DFT results

Calculations on LaTlS2 [R-3m] with r²SCAN (remark: without LO-TO splitting) yield a highest zone-center phonon frequency of 242 cm-1.
With PET-OMat-S (machine-learned potential), we obtain for tetragonal CaIrFeGe$_{2}$ [I$\bar{4}$m2, No. 119] (remark: without LO-TO splitting) a highest zone-center phonon frequency of 272 cm-1.
With MACE-MPA-0 (machine-learned potential), we obtain for monoclinic Mg$_{2}$CdHg$_{3}$O$_{6}$ [C2/m, No. 12] (remark: without LO-TO splitting) a highest zone-center phonon frequency of 636 cm-1.
With r2SCAN+D3(BJ), we obtain for CO2 [Pnma] (at 1 GPa) (remark: without LO-TO splitting) a highest zone-center phonon frequency of 2422 cm-1. Experiment gives CO2 (alpha-CO2 (cubic), Pa-3) a highest zone-centre phonon of 2344 cm⁻¹ (film, 65 K, infrared transmission spectroscopy).
With GGA-PBEsol, we obtain for MoVGaC [P-3m1] (remark: without LO-TO splitting) a highest zone-center phonon frequency of 700 cm-1.
Calculations on trigonal ScInAl$_{2}$N$_{4}$ [P3m1, No. 156] (uniaxial strain ε = -1% along [0001]) with GGA-PBEsol (remark: without LO-TO splitting) yield a highest zone-center phonon frequency of 787 cm-1.
With Stillinger-Weber (force field), we obtain for trigonal CdHgSSe [P3m1, No. 156] ((0001) biaxial strain, ε$_{∥}$ = -2.4%, ε$_{⊥}$ = 0) (remark: without LO-TO splitting) a highest zone-center phonon frequency of 371 cm-1.
With PET-OMAD-S (machine-learned potential), we obtain for orthorhombic In$_{2}$SnSe [Pmn2$_{1}$, No. 31] (remark: without LO-TO splitting) a highest zone-center phonon frequency of 187 cm-1.
With PET-OMat-S+D3(BJ) (machine-learned potential), we obtain for monoclinic C$_{13}$H$_{10}$N$_{4}$S$_{5}$ [C2, No. 5] (at 2 GPa) (remark: without LO-TO splitting) a highest zone-center phonon frequency of 3180 cm-1.
Calculations on orthorhombic Ni$_{2}$Ru$_{3}$ [Immm, No. 71] with SevenNet-l3i5 (machine-learned potential) (remark: without LO-TO splitting) yield a highest zone-center phonon frequency of 249 cm-1.
With MACE-MPA-0 (machine-learned potential), we obtain for rhombohedral TlYbO$_{2}$ [R$\bar{3}$m, No. 166] (remark: doubtful: it relaxed to a cell whose proportions differ from the given one's by over 8%; without LO-TO splitting) a highest zone-center phonon frequency of 356 cm-1.
With DFT-LDA, we obtain for NaIrS2 [P-3m1] (remark: without LO-TO splitting) a highest zone-center phonon frequency of 350 cm-1.
With EAM (force field), we obtain for tetragonal Co$_{3}$Pt$_{5}$ [P4/mmm, No. 123] (remark: without LO-TO splitting) a highest zone-center phonon frequency of 240 cm-1.
Calculations on hexagonal MgSnB$_{4}$ [P6/mmm, No. 191] with PET-MAD-S 1.6 (machine-learned potential) (remark: without LO-TO splitting) yield a highest zone-center phonon frequency of 752 cm-1.
With GGA-PBEsol, we obtain for orthorhombic TaV$_{4}$Mo [Cmmm, No. 65] (remark: without LO-TO splitting) a highest zone-center phonon frequency of 295 cm-1.
With MACE-MPA-0 (machine-learned potential), we obtain for TaOsAgO6 [P312] (remark: without LO-TO splitting) a highest zone-center phonon frequency of 675 cm-1.
Calculations on Mg2Co10As3P [C2] with MACE-MPA-0 (machine-learned potential) (remark: without LO-TO splitting) yield a highest zone-center phonon frequency of 372 cm-1.
With HSEsol, we obtain for CrMnAl2 [P4/mmm] (remark: doubtful; without LO-TO splitting) a highest zone-center phonon frequency of 297 cm-1.
Calculations on orthorhombic Pd$_{3}$Ag$_{2}$Sb [Cmmm, No. 65] with PET-OMat-S (machine-learned potential) (remark: without LO-TO splitting) yield a highest zone-center phonon frequency of 169 cm-1.
Calculations on tetragonal YRh$_{2}$Al$_{2}$ [I4/mmm, No. 139] with GGA-PBEsol (remark: without LO-TO splitting) yield a highest zone-center phonon frequency of 359 cm-1.
With GGA-PBEsol, we obtain for K2MgBr2Cl2 [I4/mmm] (remark: without LO-TO splitting) a highest zone-center phonon frequency of 299 cm-1.
Calculations on α-NbO$_{2}$ with r²SCAN (remark: without LO-TO splitting) yield a highest zone-center phonon frequency of 776 cm-1.
Calculations on rhombohedral Pb$_{2}$SnCd$_{2}$Te$_{5}$ [R3m, No. 160] with MACE-MPA-0 (machine-learned potential) (remark: without LO-TO splitting) yield a highest zone-center phonon frequency of 131 cm-1.
Calculations on cubic InCuSb [F$\bar{4}$3m, No. 216] with GGA-PBEsol (remark: without LO-TO splitting) yield a highest zone-center phonon frequency of 127 cm-1.